DFT results

AgGaP2Se2S4 (P1) / HSE06+D3(BJ) / hole mass (harmonic mean over directions): 0.688 m_e / shear modulus (Hill average): 20.77 GPa / Young's modulus (Hill average): 52.64 GPa / highest zone-centre vibration of the computed cell: 579.8 cm⁻¹ / energy of mixing from AgGaP2S6 and AgGaP2Se6 in the C2 structure: 3.238 meV/atom / Poisson's ratio (Hill average): 0.267
IrPSe (P213) / r2SCAN / energy of formation: -0.74 eV/atom
NbB (Pnma) / BEEF-vdW / volume: 11.5 Å³/atom; vs observed: NbB (Cmcm): volume 11.39 Å³/atom (diffraction)
Sc4La3BiO12 (P1), +2% (001) biaxial strain, out-of-plane dimension fixed / PBEsol (remark: without LO-TO splitting) / top optical phonon: 651 cm-1
ScPtSn (P63mc) / HSE06 (remark: doubtful: it includes the strain energy of another functional's geometry) / energy of formation: -1.11 eV/atom
In3Ga2P4As (Imm2), -1.5% biaxial strain in the (001) plane / HSE06 / volume: 23.6 Å³/atom
ordered Na0.5Li0.5BeSb (P-3m1), uniaxial [11-20] strain of +1.2% / PET-OMAD-S (machine-learned potential) (remark: without LO-TO splitting) / top optical phonon: 464 cm-1
CaMg2PAs (P3m1) / PBEsol (remark: without LO-TO splitting) / top optical phonon: 309 cm-1
W4Nb (P-1) / BEEF-vdW / density of states within about 0.4 eV of the Fermi level: 0.428 states/eV per atom
SrRhFeB2 (I-4m2) / HSE06 (remark: doubtful: a missing or small moment may come from starting with too little spin, or none) / energy of formation: -0.12 eV/atom
HfIn2Sn (I-4m2) / r²SCAN+SOC / volume: 22.4 Å³/atom
SnSi4Ge2C (Cm), -4.5% (001) biaxial strain, out-of-plane dimension fixed / GFN1-xTB (tight binding) / calculated band gap: 0.00 eV
HgBe4S5 (I-4m2), uniaxial [110] strain of -3% / PET-OMAD-S+D3(BJ) (machine-learned potential) / volume: 15.4 Å³/atom
SrYInSnO6 (R3) / LDA / mean electron mass: 0.32 m_e
ordered PbSn0.5Si0.5As2 (I-4), using the Cd2SnSiAs4 cell parameters / PET-OMAD-S (machine-learned potential) (remark: without LO-TO splitting) / top optical phonon: 406 cm-1
Ca2RhSi (Amm2) / OFR2 / volume: 23.6 Å³/atom
GeC7 (P-43m) / HSE06 (remark: doubtful: it includes the strain energy of another functional's geometry) / energy of formation: 0.74 eV/atom
Rh3Zn2Sb (P-3m1) / r²SCAN+SOC / volume: 14.5 Å³/atom
MgLaAuGa (F-43m) / r2SCAN (remark: doubtful) / density of states within about 0.2 eV of the Fermi level: 0.426 states/eV per atom
V3GaO8 (Cm), -2.4% uniaxial strain along [010] / r2SCAN / lowest optical phonon at the zone centre (negative if imaginary): 38.09 cm⁻¹
ordered GaAlTe2.5Se0.5 (P1) / PBEsol (remark: doubtful) / mean electron mass: 0.43 m_e
Ca2Y2AgAuSe2Te4 (Amm2) / PBEsol / energy of formation: -1.24 eV/atom
NiAu4Cu (P4/mmm) / SevenNet-l3i5 (machine-learned potential) (remark: without LO-TO splitting) / top optical phonon: 166 cm-1
CrB-type NiB, uniaxial [010] strain of -1.5% / MACE-MPA-0 (machine-learned potential) / lowest optical phonon at the zone centre (negative if imaginary): 200.6 cm⁻¹